Relaxed structures from a DFT study of interstitial Ni in Sb2S3 (Pnma)

They can include metastable forms and reference structures, such as a clean host or a free molecule. Learned potentials proposed many of the starting structures, and made any amorphous part.

A periodic cell (NiS36Sb24, charge -2), relaxed in r2SCAN+rVV10 with forces of up to 0.26 eV/Å left:
61
Lattice="0 0 -11.2231 0 -11.4668 0 -11.522 0 0" pbc="T T T"
Sb -1.926 -6.794 -10.458
Sb -5.784 -6.851 -10.396
Sb -9.683 -6.803 -10.254
S -9.682 -1.46 -10.19
S -5.823 -1.425 -10.186
S -1.98 -1.43 -10.218
S -9.581 -9.173 -9.581
S -5.834 -9.169 -9.574
S -1.829 -9.067 -9.49
Sb -0.058 -2.677 -9.049
Sb -3.901 -2.545 -8.988
Sb -7.743 -2.584 -8.925
S -0.071 -6.259 -8.669
S -3.917 -6.231 -8.74
S -7.695 -6.241 -8.64
Ni -1.2 -7.974 -7.662
S -0.104 -0.625 -7.454
S -3.886 -0.554 -7.417
S -7.724 -0.52 -7.449
Sb -3.679 -8.297 -7.093
Sb -7.624 -8.272 -6.905
Sb -10.813 -9.271 -6.772
S -5.81 -3.451 -6.657
S -9.638 -3.409 -6.706
S -1.966 -3.479 -6.627
S -9.562 -7.193 -5.878
S -2.008 -7.064 -5.828
Sb -9.667 -1.06 -5.783
S -5.792 -7.062 -5.743
Sb -5.814 -1.197 -5.647
Sb -2.005 -1.195 -5.639
Sb -7.658 -4.572 -4.891
Sb -3.813 -4.615 -4.918
Sb -11.516 -4.529 -4.928
S -3.85 -10.033 -4.635
S -7.663 -9.962 -4.539
S -0.069 -10.036 -4.465
S -7.699 -2.277 -3.895
S -3.887 -2.286 -3.92
S -0.037 -2.271 -3.926
Sb -2.025 -8.809 -3.371
Sb -5.726 -8.843 -3.334
Sb -9.542 -8.836 -3.102
S -9.621 -5.169 -3.12
S -5.8 -5.173 -3.119
S -1.93 -5.141 -3.142
S -9.633 -10.953 -1.815
S -5.701 -10.924 -1.81
S -1.973 -10.86 -1.821
Sb -5.8 -3.119 -1.671
Sb -9.602 -3.135 -1.647
Sb -1.958 -3.09 -1.642
S -7.712 -8.059 -1.191
S -0.001 -7.965 -1.094
S -3.871 -7.948 -0.977
S -7.695 -4.225 -0.362
S -3.856 -4.229 -0.389
S -0.035 -4.224 -0.38
Sb -7.646 -10.248 -0.052
Sb -3.861 -10.23 -0.067
Sb -0.011 -10.199 -0.044

A periodic cell (NiS36Sb24, charge +1, atomic moments summing to 0.9 μB), relaxed in r2SCAN+rVV10:
61
Lattice="0 0 -11.2231 0 -11.4668 0 -11.522 0 0" pbc="T T T"
Sb -7.689 -10.256 -11.201
Sb -3.846 -10.227 -11.222
Sb -0.002 -10.25 -11.197
Sb -9.598 -6.879 -10.42
Sb -5.793 -6.87 -10.426
Sb -1.879 -6.86 -10.408
S -9.619 -1.458 -10.208
S -5.825 -1.429 -10.225
S -1.89 -1.416 -10.221
S -9.602 -9.136 -9.417
S -5.739 -9.115 -9.414
S -1.938 -9.117 -9.415
Sb -3.849 -2.459 -9.104
Sb -11.519 -2.59 -8.928
Sb -7.714 -2.594 -8.932
S -7.678 -6.219 -8.653
S -3.833 -6.178 -8.572
S 0.001 -6.222 -8.644
S -3.849 -0.515 -7.451
Ni -3.828 -4.288 -7.379
S -11.511 -0.572 -7.406
S -7.707 -0.576 -7.408
Sb -11.513 -8.285 -7.17
Sb -7.658 -8.278 -7.177
Sb -3.825 -8.284 -7.117
S -5.819 -3.505 -6.72
S -1.852 -3.491 -6.731
S -9.6 -3.498 -6.618
S -9.584 -7.208 -5.886
S -5.753 -7.219 -5.848
S -1.889 -7.23 -5.841
Sb -5.749 -1.204 -5.728
Sb -1.946 -1.196 -5.72
Sb -9.609 -1.209 -5.633
Sb -11.476 -4.618 -4.888
Sb -7.7 -4.615 -4.885
Sb -3.828 -4.655 -4.676
S -7.719 -10.081 -4.54
S -3.866 -10.056 -4.518
S -0.011 -10.079 -4.537
S -7.653 -2.334 -3.933
S -3.841 -2.322 -3.923
S -0.033 -2.334 -3.941
Sb -9.622 -8.948 -3.328
Sb -5.791 -8.948 -3.294
Sb -1.935 -8.949 -3.286
S -9.591 -5.209 -3.124
S -5.738 -5.231 -3.067
S -1.919 -5.237 -3.066
S -9.605 -10.912 -1.705
S -5.775 -10.936 -1.721
S -1.915 -10.938 -1.719
Sb -9.586 -3.165 -1.604
Sb -5.762 -3.137 -1.612
Sb -1.886 -3.146 -1.607
S -3.844 -7.978 -0.988
S -7.674 -7.97 -0.934
S -0.012 -7.967 -0.931
S -11.506 -4.297 -0.37
S -7.659 -4.292 -0.375
S -3.823 -4.2 -0.298

A periodic cell (NiS36Sb24, charge +4), relaxed in HSE06:
61
Lattice="0 0 -11.2231 0 -11.4668 0 -11.522 0 0" pbc="T T T"
Sb -11.458 -10.344 -11.207
Sb -9.558 -7.032 -10.572
Sb -5.67 -7.1 -10.365
Sb -1.933 -7.075 -10.355
S -5.397 -1.123 -10.154
S -9.649 -1.433 -10.122
S -2.255 -1.161 -10.128
Ni -3.824 -10.998 -9.644
S -9.592 -9.321 -9.578
S -5.579 -9.438 -9.398
S -2.053 -9.42 -9.391
S -7.614 -6.463 -8.778
S -0.024 -6.443 -8.768
Sb -3.861 -2.583 -8.833
Sb -7.785 -2.371 -8.713
Sb -0.007 -2.356 -8.742
S -3.821 -6.313 -8.645
S -3.856 -0.473 -7.459
S -7.662 -0.374 -7.324
S -0.07 -0.374 -7.314
Sb -7.677 -8.351 -7.117
Sb -11.472 -8.347 -7.13
Sb -3.808 -8.302 -7.117
S -9.616 -3.221 -6.994
S -5.777 -3.368 -6.632
S -1.941 -3.368 -6.624
S -9.568 -7.201 -5.964
S -5.791 -7.223 -5.885
S -1.823 -7.226 -5.883
Sb -9.628 -1.06 -5.672
Sb -5.843 -1.169 -5.545
Sb -1.882 -1.17 -5.539
Sb -3.866 -4.478 -4.99
Sb -7.678 -4.572 -4.784
Sb -0.041 -4.572 -4.785
S -3.859 -9.941 -4.621
S -11.481 -10.052 -4.533
S -7.73 -10.059 -4.537
S -11.494 -2.251 -3.98
S -7.737 -2.25 -3.98
S -3.865 -2.314 -3.886
Sb -5.798 -8.832 -3.474
Sb -1.899 -8.84 -3.466
Sb -9.604 -8.961 -3.232
S -5.817 -5.188 -3.19
S -1.893 -5.189 -3.189
S -9.619 -5.143 -3.11
S -5.778 -11.015 -1.983
S -1.899 -11.021 -1.991
S -9.599 -10.987 -1.742
Sb -5.766 -3.253 -1.589
Sb -1.938 -3.252 -1.59
Sb -9.609 -3.217 -1.452
S -3.829 -8.022 -1.206
S -0.028 -8.118 -0.959
S -7.63 -8.121 -0.948
Sb -3.835 -10.328 -0.766
S -3.851 -4.364 -0.396
S -7.665 -4.309 -0.298
S -0.034 -4.285 -0.275
Sb -7.745 -10.366 -0.008

A periodic cell (NiS36Sb24, charge +4), relaxed in HSE06 with forces of up to 0.14 eV/Å left:
61
Lattice="0 0 -11.2231 0 -11.4668 0 -11.522 0 0" pbc="T T T"
Sb -11.465 -10.313 -11.188
Sb -7.712 -10.316 -11.216
Sb -9.573 -6.998 -10.605
Sb -5.704 -7.053 -10.334
Sb -1.909 -7.048 -10.334
S -9.65 -1.448 -10.115
S -2.098 -1.353 -10.149
S -5.526 -1.291 -10.146
Ni -3.829 -11.04 -9.558
S -9.59 -9.271 -9.581
S -5.679 -9.332 -9.378
S -1.974 -9.341 -9.378
Sb -3.856 -2.646 -8.927
S -7.633 -6.387 -8.775
S -0.016 -6.389 -8.766
Sb -7.77 -2.459 -8.761
Sb -0.046 -2.46 -8.835
S -3.821 -6.292 -8.651
S -3.842 -0.583 -7.428
S -0.075 -0.464 -7.359
S -7.639 -0.438 -7.356
Sb -11.485 -8.315 -7.134
Sb -7.683 -8.309 -7.132
Sb -3.816 -8.29 -7.12
S -9.574 -3.311 -6.886
S -5.771 -3.411 -6.586
S -1.942 -3.425 -6.593
S -9.581 -7.157 -5.966
S -5.781 -7.191 -5.906
S -1.848 -7.199 -5.9
Sb -9.62 -1.142 -5.711
Sb -5.834 -1.182 -5.566
Sb -1.871 -1.199 -5.584
Sb -3.863 -4.469 -4.987
Sb -0.027 -4.555 -4.763
Sb -7.694 -4.54 -4.775
S -11.489 -10.046 -4.555
S -7.726 -10.036 -4.566
S -3.857 -9.935 -4.643
S -3.856 -2.302 -3.856
S -11.49 -2.238 -3.931
S -7.724 -2.23 -3.912
Sb -5.794 -8.823 -3.478
Sb -1.902 -8.839 -3.465
Sb -9.605 -8.958 -3.266
S -5.842 -5.178 -3.166
S -1.869 -5.192 -3.162
S -9.622 -5.139 -3.075
S -5.777 -10.975 -1.984
S -1.907 -10.989 -1.996
S -9.591 -10.954 -1.724
Sb -5.773 -3.24 -1.595
Sb -1.937 -3.248 -1.592
Sb -9.622 -3.196 -1.468
S -3.835 -7.986 -1.236
S -7.642 -8.08 -0.966
S -0.027 -8.091 -0.965
Sb -3.835 -10.283 -0.736
S -3.853 -4.366 -0.406
S -7.677 -4.277 -0.303
S -0.032 -4.286 -0.279

A periodic cell (NiS36Sb24, charge +3, net moment 1 μB), relaxed in HSE06 with forces of up to 0.13 eV/Å left:
61
Lattice="0 0 -11.2231 0 -11.4668 0 -11.522 0 0" pbc="T T T"
Sb -11.475 -10.319 -11.188
Sb -7.729 -10.34 -11.218
Sb -9.563 -6.994 -10.556
Sb -5.703 -7.058 -10.372
Sb -1.904 -7.035 -10.36
S -9.634 -1.44 -10.128
S -5.587 -1.345 -10.143
S -2.162 -1.327 -10.142
S -9.592 -9.286 -9.572
Ni -3.859 -11.053 -9.537
S -5.678 -9.348 -9.41
S -1.964 -9.33 -9.409
Sb -3.87 -2.643 -8.869
S -11.516 -6.39 -8.757
S -7.64 -6.414 -8.767
Sb -7.718 -2.432 -8.799
Sb -0.027 -2.418 -8.804
S -3.821 -6.303 -8.659
S -3.863 -0.577 -7.416
S -7.661 -0.437 -7.356
S -0.066 -0.429 -7.351
Sb -3.809 -8.297 -7.151
Sb -11.475 -8.319 -7.141
Sb -7.684 -8.33 -7.131
S -9.626 -3.29 -6.844
S -5.779 -3.391 -6.617
S -1.926 -3.39 -6.612
S -9.571 -7.172 -5.95
S -5.778 -7.217 -5.907
S -1.845 -7.215 -5.902
Sb -9.624 -1.118 -5.684
Sb -5.852 -1.181 -5.562
Sb -1.867 -1.182 -5.554
Sb -3.859 -4.491 -4.93
Sb -7.693 -4.539 -4.823
Sb -0.016 -4.537 -4.832
S -3.855 -9.946 -4.633
S -11.5 -10.04 -4.536
S -7.715 -10.041 -4.545
S -7.724 -2.241 -3.955
S -3.856 -2.303 -3.874
S -11.508 -2.244 -3.95
Sb -5.787 -8.824 -3.479
Sb -1.909 -8.831 -3.465
Sb -9.605 -8.954 -3.238
S -5.816 -5.178 -3.183
S -1.884 -5.18 -3.182
S -9.612 -5.125 -3.122
S -5.77 -10.979 -1.971
S -1.913 -10.982 -1.977
S -9.599 -10.966 -1.735
Sb -5.753 -3.234 -1.587
Sb -1.924 -3.241 -1.593
Sb -9.6 -3.204 -1.473
S -3.834 -7.978 -1.196
S -7.636 -8.102 -0.965
S -0.022 -8.102 -0.973
Sb -3.839 -10.285 -0.715
S -3.837 -4.354 -0.388
S -7.66 -4.29 -0.297
S -0.011 -4.289 -0.291

A periodic cell (NiS36Sb24, charge +2), relaxed in HSE06:
61
Lattice="0 0 -11.2231 0 -11.4668 0 -11.522 0 0" pbc="T T T"
Sb -5.891 -6.935 -10.726
Sb -1.813 -6.921 -10.719
Sb -9.615 -6.846 -10.435
S -5.947 -1.371 -10.304
S -1.711 -1.338 -10.296
S -9.589 -1.415 -10.23
Ni -3.824 -1.9 -9.832
S -5.754 -9.09 -9.595
S -1.953 -9.084 -9.601
S -9.606 -9.115 -9.527
Sb -11.507 -2.6 -9.113
Sb -7.677 -2.635 -9.138
S -7.672 -6.242 -8.813
S -0.024 -6.246 -8.805
S -3.839 -6.29 -8.699
Sb -3.804 -3.876 -8.175
S -3.801 -0.765 -7.841
S -11.433 -0.695 -7.4
S -7.687 -0.691 -7.437
Sb -7.662 -8.236 -7.282
Sb -0.001 -8.246 -7.275
Sb -3.825 -8.292 -7.016
S -1.87 -3.661 -6.64
S -5.736 -3.643 -6.647
S -9.552 -3.65 -6.442
Sb -5.64 -1.236 -6.057
S -9.597 -7.197 -6.004
S -5.767 -7.181 -5.928
S -1.878 -7.188 -5.913
Sb -1.881 -1.281 -5.936
Sb -9.515 -1.316 -5.586
S -3.869 -10.023 -4.658
Sb -11.357 -4.635 -4.736
Sb -7.727 -4.63 -4.69
S -7.716 -10.079 -4.647
S -0.034 -10.085 -4.645
Sb -3.8 -4.702 -4.326
S -7.554 -2.311 -4
S -0.069 -2.301 -4.024
S -3.795 -2.35 -3.767
Sb -9.631 -9.011 -3.449
Sb -5.815 -8.972 -3.386
Sb -1.921 -8.972 -3.382
S -9.57 -5.146 -3.005
S -1.897 -5.151 -2.773
S -5.705 -5.135 -2.752
S -9.617 -10.874 -1.783
S -5.777 -10.911 -1.801
S -1.933 -10.916 -1.797
Sb -1.81 -2.875 -1.664
Sb -5.792 -2.846 -1.632
Sb -9.575 -3.02 -1.479
S -7.677 -7.971 -1.064
S -3.855 -8.022 -1.11
S -0.031 -7.971 -1.056
S -11.441 -4.183 -0.357
S -7.696 -4.168 -0.364
S -3.804 -3.493 -0.175
Sb -7.688 -10.241 -0.058
Sb -3.869 -10.234 -0.06
Sb -0.061 -10.243 -0.054

A periodic cell (NiS36Sb24, charge +1, net moment 1 μB), relaxed in HSE06 with forces of up to 0.10 eV/Å left:
61
Lattice="0 0 -11.2231 0 -11.4668 0 -11.522 0 0" pbc="T T T"
Sb -11.5 -10.332 -11.205
Sb -7.733 -10.33 -11.203
Sb -9.599 -6.964 -10.469
Sb -5.749 -6.962 -10.379
Sb -1.924 -6.968 -10.374
S -9.618 -1.481 -10.194
S -5.787 -1.501 -10.229
S -1.928 -1.497 -10.229
S -9.603 -9.225 -9.479
S -5.853 -9.212 -9.393
S -1.832 -9.22 -9.39
Sb -3.855 -2.551 -8.971
Sb -7.69 -2.543 -8.921
Sb -0.021 -2.538 -8.918
Ni -3.852 -10.079 -8.692
S -11.495 -6.302 -8.708
S -7.703 -6.303 -8.709
S -3.837 -6.256 -8.674
S -3.848 -0.534 -7.476
S -7.688 -0.531 -7.429
S -0.006 -0.531 -7.422
Sb -11.487 -8.275 -7.172
Sb -7.681 -8.275 -7.172
Sb -3.824 -8.122 -6.994
S -9.598 -3.396 -6.657
S -5.747 -3.385 -6.659
S -1.931 -3.384 -6.659
S -9.584 -7.191 -5.896
S -5.782 -7.138 -5.873
S -1.861 -7.141 -5.874
Sb -9.608 -1.16 -5.678
Sb -5.817 -1.155 -5.674
Sb -1.875 -1.165 -5.654
Sb -11.51 -4.503 -4.9
Sb -7.679 -4.495 -4.904
Sb -3.832 -4.475 -4.88
S -3.861 -9.921 -4.559
S -7.701 -10.022 -4.499
S -0.021 -10.016 -4.499
S -7.674 -2.236 -3.957
S -0.007 -2.238 -3.957
S -3.839 -2.245 -3.907
Sb -9.621 -8.933 -3.26
Sb -5.795 -8.912 -3.266
Sb -1.926 -8.908 -3.264
S -5.765 -5.157 -3.182
S -1.897 -5.157 -3.181
S -9.595 -5.133 -3.193
S -5.757 -10.971 -1.805
S -1.941 -10.967 -1.803
S -9.612 -10.939 -1.732
Sb -9.584 -3.219 -1.562
Sb -5.747 -3.221 -1.605
Sb -1.895 -3.222 -1.598
S -3.843 -8.062 -0.966
S -7.663 -8.081 -0.939
S -0.022 -8.084 -0.942
S -11.488 -4.334 -0.364
S -7.67 -4.331 -0.366
S -3.817 -4.313 -0.383
Sb -3.855 -10.379 -0.254

A periodic cell (NiS36Sb24), relaxed in HSE06:
61
Lattice="0 0 -11.2231 0 -11.4668 0 -11.522 0 0" pbc="T T T"
Sb -7.693 -10.244 -11.178
Sb -3.857 -10.219 -11.197
Sb -0.022 -10.241 -11.174
Sb -9.594 -6.9 -10.434
Sb -5.788 -6.864 -10.391
Sb -1.88 -6.858 -10.384
S -9.622 -1.417 -10.175
S -5.883 -1.399 -10.214
S -1.851 -1.415 -10.192
S -9.605 -9.126 -9.424
S -5.735 -9.098 -9.412
S -1.951 -9.1 -9.417
Sb -3.865 -2.485 -9.078
Sb -11.52 -2.536 -8.925
Sb -7.717 -2.524 -8.941
S -11.52 -6.254 -8.66
S -7.681 -6.255 -8.663
S -3.837 -6.163 -8.556
Ni -3.831 -4.267 -7.369
S -7.693 -0.582 -7.352
S -3.859 -0.561 -7.407
S -0.003 -0.584 -7.352
Sb -11.51 -8.272 -7.168
Sb -7.668 -8.271 -7.169
Sb -3.828 -8.24 -7.125
S -5.803 -3.509 -6.693
S -1.877 -3.495 -6.706
S -9.598 -3.473 -6.591
S -9.589 -7.213 -5.901
S -5.77 -7.235 -5.856
S -1.883 -7.239 -5.848
Sb -5.743 -1.247 -5.7
Sb -1.974 -1.246 -5.689
Sb -9.622 -1.226 -5.62
Sb -11.488 -4.599 -4.859
Sb -7.699 -4.594 -4.865
Sb -3.827 -4.734 -4.797
S -7.721 -10.052 -4.489
S -0.014 -10.053 -4.49
S -3.869 -10.031 -4.473
S -3.837 -2.429 -3.947
S -7.662 -2.348 -3.913
S -0.029 -2.34 -3.931
Sb -9.627 -8.953 -3.282
Sb -5.792 -8.946 -3.249
Sb -1.944 -8.949 -3.248
S -9.599 -5.197 -3.118
S -5.804 -5.233 -3.085
S -1.851 -5.23 -3.082
S -9.613 -10.878 -1.664
S -5.785 -10.9 -1.681
S -1.919 -10.902 -1.679
Sb -9.589 -3.204 -1.588
Sb -5.763 -3.203 -1.645
Sb -1.89 -3.207 -1.623
S -3.847 -7.994 -0.955
S -7.67 -7.974 -0.909
S -0.022 -7.976 -0.904
S -3.823 -4.246 -0.364
S -11.498 -4.275 -0.331
S -7.678 -4.271 -0.344

A periodic cell (NiS36Sb24, charge -2), relaxed in HSE06:
61
Lattice="0 0 -11.2231 0 -11.4668 0 -11.522 0 0" pbc="T T T"
Sb -3.883 -10.149 -11.163
Sb -7.743 -10.76 -11.115
Sb -0.064 -10.127 -11.14
Sb -5.875 -6.935 -10.663
Sb -9.473 -6.927 -10.635
S -5.998 -1.201 -10.408
S -1.915 -1.408 -10.331
S -9.405 -1.196 -10.334
Sb -1.909 -6.551 -10.25
S -1.918 -9.007 -9.491
S -9.683 -9.03 -9.417
S -5.665 -9.033 -9.427
Sb -3.558 -2.998 -9.408
Sb -0.291 -3.018 -9.382
Sb -7.676 -2.457 -9.184
S -7.668 -6.227 -8.784
S -3.722 -6.107 -8.532
S -0.096 -6.113 -8.532
Ni -1.93 -4.59 -8.414
S -3.803 -0.684 -7.41
S -0.06 -0.68 -7.391
S -7.662 -0.576 -7.371
Sb -7.656 -8.205 -7.272
Sb -11.514 -8.228 -7.143
Sb -3.794 -8.213 -7.131
S -9.599 -3.522 -6.538
S -5.726 -3.534 -6.512
S -1.936 -3.588 -6.381
S -9.556 -7.185 -5.937
S -5.754 -7.167 -5.939
S -1.889 -7.221 -5.781
Sb -9.684 -1.221 -5.753
Sb -5.712 -1.205 -5.774
Sb -1.936 -1.14 -5.817
Sb -7.677 -4.566 -4.853
Sb -11.481 -4.616 -4.825
Sb -3.874 -4.621 -4.827
S -7.686 -10.061 -4.572
S -11.515 -10.001 -4.476
S -3.869 -9.988 -4.488
S -11.491 -2.381 -3.813
S -7.676 -2.354 -3.828
S -3.854 -2.409 -3.768
Sb -9.571 -9 -3.253
Sb -5.804 -8.974 -3.264
Sb -1.931 -8.923 -3.213
S -1.886 -5.236 -3.067
S -9.567 -5.213 -3.039
S -5.794 -5.217 -3.032
Sb -1.911 -3.103 -1.87
S -9.581 -10.965 -1.723
S -5.786 -10.922 -1.717
S -1.923 -10.877 -1.681
Sb -9.535 -3.132 -1.697
Sb -5.809 -3.117 -1.73
S -11.451 -7.994 -1.056
S -3.91 -7.993 -1.061
S -7.677 -7.858 -0.929
S -3.819 -4.239 -0.454
S -11.511 -4.251 -0.425
S -7.68 -4.195 -0.304

A periodic cell (NiS36Sb24, charge +2, net moment 2 μB), relaxed in HSE06:
61
Lattice="0 0 -11.2231 0 -11.4668 0 -11.522 0 0" pbc="T T T"
Sb -1.892 -6.979 -10.772
Sb -9.48 -6.851 -10.555
Sb -5.813 -6.864 -10.561
S -1.966 -1.302 -10.271
S -9.636 -1.456 -10.113
S -5.804 -1.46 -10.129
S -1.903 -9.131 -9.616
S -9.644 -9.044 -9.497
S -5.676 -9.04 -9.474
Sb -3.831 -2.498 -9.084
Sb -0.096 -2.513 -9.125
S -7.666 -6.24 -8.772
Sb -7.711 -2.615 -8.838
S -3.672 -6.162 -8.699
S -0.101 -6.172 -8.702
Ni -1.876 -4.773 -8.297
S -3.82 -0.618 -7.401
S -0.067 -0.646 -7.409
Sb -7.647 -8.278 -7.286
S -7.696 -0.611 -7.349
Sb -3.77 -8.178 -7.192
Sb -0.006 -8.18 -7.185
S -9.629 -3.518 -6.611
S -5.747 -3.514 -6.603
S -1.94 -3.615 -6.386
S -9.559 -7.204 -5.965
S -5.739 -7.194 -5.981
S -1.883 -7.165 -5.832
Sb -1.94 -1.194 -5.776
Sb -9.625 -1.274 -5.64
Sb -5.793 -1.267 -5.637
Sb -7.705 -4.566 -4.909
S -7.685 -10.062 -4.653
Sb -3.92 -4.651 -4.708
Sb -11.488 -4.649 -4.703
S -11.521 -10.044 -4.58
S -3.847 -10.048 -4.587
S -7.702 -2.317 -3.932
S -11.51 -2.365 -3.839
S -3.877 -2.375 -3.831
Sb -9.589 -8.952 -3.435
Sb -5.772 -8.963 -3.434
Sb -1.923 -8.947 -3.33
S -9.553 -5.211 -3.038
S -5.832 -5.215 -3.039
S -1.92 -5.223 -3.006
S -5.815 -10.855 -1.755
S -1.915 -10.906 -1.758
S -9.513 -10.848 -1.751
Sb -1.933 -3.109 -1.695
Sb -9.577 -3.182 -1.597
Sb -5.777 -3.181 -1.604
S -11.489 -8.009 -1.081
S -3.847 -7.998 -1.068
S -7.652 -7.904 -0.932
S -7.674 -4.259 -0.279
S -3.828 -4.153 -0.319
S -0.009 -4.145 -0.309
Sb -7.668 -10.243 -0.054
Sb -11.518 -10.235 -0.032
Sb -3.813 -10.239 -0.037

A periodic cell (NiS36Sb24, charge +4), relaxed in DD-RSH-CAM:
61
Lattice="0 0 -11.2231 0 -11.4668 0 -11.522 0 0" pbc="T T T"
Sb -11.479 -10.299 -11.205
Sb -9.574 -6.997 -10.646
Sb -1.915 -7.058 -10.351
Sb -5.695 -7.077 -10.334
S -9.644 -1.417 -10.12
S -2.117 -1.359 -10.089
S -5.569 -1.339 -10.086
S -9.59 -9.27 -9.612
Ni -3.86 -11.035 -9.492
S -5.703 -9.35 -9.367
S -1.97 -9.331 -9.365
S -7.609 -6.392 -8.798
S -0.029 -6.378 -8.797
Sb -3.862 -2.661 -8.838
Sb -0.028 -2.421 -8.799
S -3.844 -6.311 -8.665
Sb -7.759 -2.421 -8.749
S -3.84 -0.616 -7.338
S -7.657 -0.428 -7.329
S -0.052 -0.444 -7.327
Sb -11.498 -8.309 -7.157
Sb -7.698 -8.319 -7.148
Sb -3.83 -8.311 -7.104
S -9.595 -3.3 -6.835
S -5.787 -3.398 -6.587
S -1.907 -3.407 -6.582
S -9.586 -7.115 -6.01
S -5.793 -7.184 -5.92
S -1.863 -7.173 -5.932
Sb -9.623 -1.13 -5.664
Sb -5.833 -1.178 -5.528
Sb -1.874 -1.179 -5.542
Sb -3.852 -4.495 -4.967
Sb -7.673 -4.574 -4.781
Sb -0.013 -4.572 -4.778
S -3.857 -9.93 -4.658
S -11.49 -10.009 -4.591
S -7.742 -10.014 -4.586
S -11.474 -2.283 -3.893
S -7.724 -2.285 -3.887
S -3.851 -2.311 -3.88
Sb -5.799 -8.808 -3.495
Sb -1.9 -8.808 -3.487
Sb -9.602 -8.91 -3.309
S -5.794 -5.197 -3.168
S -1.889 -5.205 -3.17
S -9.607 -5.198 -3.074
S -5.788 -10.967 -2.031
S -1.895 -10.956 -2.038
S -9.618 -10.912 -1.755
Sb -5.752 -3.259 -1.586
Sb -1.919 -3.264 -1.595
Sb -9.587 -3.243 -1.506
S -3.83 -7.977 -1.256
S -7.63 -8.061 -0.996
S -0.05 -8.058 -0.979
Sb -3.84 -10.291 -0.759
S -3.839 -4.389 -0.391
S -7.635 -4.315 -0.302
S -0.03 -4.296 -0.286
Sb -7.72 -10.308 -0.029

A periodic cell (NiS36Sb24, charge +4, net moment 2 μB), relaxed in DD-RSH-CAM:
61
Lattice="0 0 -11.2231 0 -11.4668 0 -11.522 0 0" pbc="T T T"
Sb -11.472 -10.312 -11.212
Sb -9.589 -6.996 -10.641
Sb -5.708 -7.069 -10.327
Sb -1.931 -7.061 -10.349
S -9.631 -1.44 -10.12
S -5.59 -1.372 -10.106
S -2.091 -1.383 -10.108
S -9.595 -9.268 -9.607
Ni -3.858 -11 -9.45
S -1.932 -9.321 -9.356
S -5.75 -9.326 -9.348
Sb -3.855 -2.679 -8.88
S -7.63 -6.373 -8.795
S -0.032 -6.367 -8.799
Sb -7.727 -2.462 -8.782
Sb -0.025 -2.464 -8.823
S -3.839 -6.291 -8.664
S -3.842 -0.657 -7.325
S -7.653 -0.457 -7.344
S -0.046 -0.47 -7.345
Sb -11.494 -8.293 -7.158
Sb -7.697 -8.3 -7.15
Sb -3.828 -8.287 -7.098
S -9.597 -3.341 -6.8
S -5.784 -3.408 -6.561
S -1.907 -3.414 -6.56
S -9.589 -7.098 -6.002
S -5.79 -7.172 -5.921
S -1.862 -7.165 -5.924
Sb -9.618 -1.147 -5.699
Sb -5.833 -1.182 -5.518
Sb -1.865 -1.185 -5.531
Sb -3.85 -4.492 -4.938
Sb -7.685 -4.546 -4.79
Sb -0.006 -4.55 -4.791
S -3.862 -9.923 -4.669
S -11.483 -10.016 -4.591
S -7.748 -10.013 -4.595
S -11.478 -2.268 -3.877
S -7.719 -2.263 -3.866
S -3.848 -2.3 -3.847
Sb -5.805 -8.809 -3.492
Sb -1.9 -8.818 -3.486
Sb -9.605 -8.921 -3.305
S -5.805 -5.191 -3.164
S -1.887 -5.197 -3.163
S -9.603 -5.17 -3.074
S -1.895 -10.968 -2.053
S -5.797 -10.968 -2.046
S -9.605 -10.928 -1.757
Sb -1.919 -3.258 -1.591
Sb -5.753 -3.245 -1.594
Sb -9.591 -3.215 -1.499
S -3.839 -7.98 -1.279
S -7.636 -8.062 -0.999
S -0.048 -8.072 -0.983
Sb -3.841 -10.295 -0.779
S -3.837 -4.382 -0.397
S -7.643 -4.287 -0.301
S -0.017 -4.296 -0.294
Sb -7.72 -10.31 -0.033

A periodic cell (NiS36Sb24, charge +3, net moment 1 μB), relaxed in DD-RSH-CAM with forces of up to 0.10 eV/Å left:
61
Lattice="0 0 -11.2231 0 -11.4668 0 -11.522 0 0" pbc="T T T"
Sb -11.476 -10.309 -11.207
Sb -9.575 -6.973 -10.605
Sb -5.712 -7.059 -10.365
Sb -1.911 -7.04 -10.371
S -9.63 -1.445 -10.128
S -5.622 -1.397 -10.114
S -2.113 -1.392 -10.113
S -9.592 -9.265 -9.6
Ni -3.857 -11.017 -9.46
S -5.736 -9.312 -9.359
S -1.927 -9.305 -9.375
Sb -3.865 -2.68 -8.864
S -7.644 -6.378 -8.791
S -0.004 -6.368 -8.788
Sb -7.719 -2.454 -8.796
Sb -0.02 -2.45 -8.799
S -3.829 -6.293 -8.671
S -3.857 -0.645 -7.343
S -7.664 -0.46 -7.343
S -0.058 -0.456 -7.344
Sb -11.485 -8.302 -7.155
Sb -7.689 -8.308 -7.152
Sb -3.818 -8.281 -7.122
S -9.622 -3.323 -6.786
S -5.781 -3.404 -6.58
S -1.919 -3.402 -6.581
S -9.58 -7.123 -5.988
S -5.782 -7.179 -5.93
S -1.853 -7.173 -5.927
Sb -9.625 -1.135 -5.673
Sb -5.852 -1.183 -5.533
Sb -1.865 -1.184 -5.527
Sb -3.853 -4.504 -4.924
Sb -7.69 -4.556 -4.807
Sb -0.009 -4.551 -4.812
S -3.857 -9.924 -4.66
S -11.486 -10.005 -4.581
S -7.737 -10.008 -4.589
S -11.496 -2.269 -3.903
S -7.734 -2.27 -3.907
S -3.851 -2.308 -3.868
Sb -5.795 -8.812 -3.493
Sb -1.899 -8.816 -3.481
Sb -9.602 -8.922 -3.291
S -5.805 -5.184 -3.164
S -1.888 -5.189 -3.161
S -9.605 -5.164 -3.091
S -5.796 -10.971 -2.043
S -1.891 -10.969 -2.046
S -9.596 -10.93 -1.758
Sb -5.749 -3.239 -1.578
Sb -1.914 -3.25 -1.579
Sb -9.593 -3.229 -1.479
S -3.837 -7.981 -1.239
S -7.626 -8.071 -0.989
S -0.04 -8.079 -0.985
Sb -3.84 -10.308 -0.768
S -3.836 -4.368 -0.377
S -7.641 -4.3 -0.287
S -0.017 -4.307 -0.281
Sb -7.715 -10.317 -0.022
